Simulation summary

Crystal; Space group; Case; Theory; Result; experimental value
rucklidgeite (PbBi₂Te₄); -; -; phonons at Γ and the response to a field (r2SCAN+rVV10); "ε_static as supplied to AMSET 87.9; effective PO phonon energy ħω_PO 15 meV"; -
Sn₃S₄; #12; -; r2SCAN's bands fitted to HSE06's (with spin-orbit coupling); E_g used (HSE06+SOC) 0.73 eV; -
Ta₅Ge₃B(101̄0) slab; #193; -; r2SCAN; surface energy γ 1.98 J m⁻²; -
Rb₃In₂As₂(013) slab; #71; -; r2SCAN+rVV10; surface energy γ 0.37 J m⁻²; -
Ti₄CO; #109; -; r2SCAN; "plasma frequency anisotropy ω_p,mid/ω_p,max along the principal axes 0.67; solar absorptance of a flat surface 47 %; visible light transmittance of a film 200 nm thick 0.00 %; plasmonic quality factor −ε_1/ε_2 at 555 nm 0.00; power reflection coefficient at 555 nm 50 %; reflectance difference between polarizations at 555 nm 9 points"; -
HgGa₄As₄S; #160; -; HSE06; "theoretical direct gap E_g^dir 1.03 eV; theoretical band gap with SOC 0.92 eV; density ρ 5.75 g/cm³; formation energy with respect to competing phases 5 meV/atom"; -
Hf₅Zr₂N₂; #12; -; Eliashberg theory (on r2SCAN's linear response, with PBEsol's spin-orbit correction); "r2SCAN superconducting coherence length in the clean limit, including any spin-orbit correction 27 nm; electron–phonon coupling constant times mean square phonon energy (r2SCAN, including any spin–orbit correction) 371 meV²; Allen–Dynes logarithmic average frequency 13.8 meV"; -
Pd5ZnP; P4/mmm; -; PBEsol; resistivity of a square wire of width 8 nm at 300 K 22.5 μΩ cm; -
OsSn; #198; temperature: 300; Boltzmann equation in the hybrid HSE06; "average κ_L at 300 K (HSE06, BTE) 5.70 W m⁻¹ K⁻¹; smallest principal value of the HSE06 BTE lattice thermal conductivity tensor at 300 K 5.70 W m⁻¹ K⁻¹; ratio of κ_L along the most conductive direction to that along the least conductive at 300 K (Boltzmann transport, HSE06) 1.00; average phonon linewidth-to-frequency ratio at 300 K from the Boltzmann transport equation with HSE06 0.88 %; κ_C/(κ_P + κ_C) at 300 K (phonon BTE, HSE06) 1.83 %"; -
BaCuTeF; P4/nmm; -; HSE06; theoretical bandgap energy 2.01 eV; band gap 2.3 eV
Bi2Al4O9; Pbam; -; HSE06; "theoretical direct gap E_g^dir 4.19 eV; theoretical band gap with SOC 4.02 eV; density ρ 6.21 g/cm³; formation energy with respect to competing phases -27 meV/atom"; density 6220 kg/m³
PdPt₄Sb₂; #123; -; r2SCAN+rVV10; "ω_p (E ∥ a) 4.68 eV; plasma frequency ω_p along b 4.68 eV; c-axis plasma frequency 5.66 eV; ħω_p (largest principal component) 5.66 eV"; -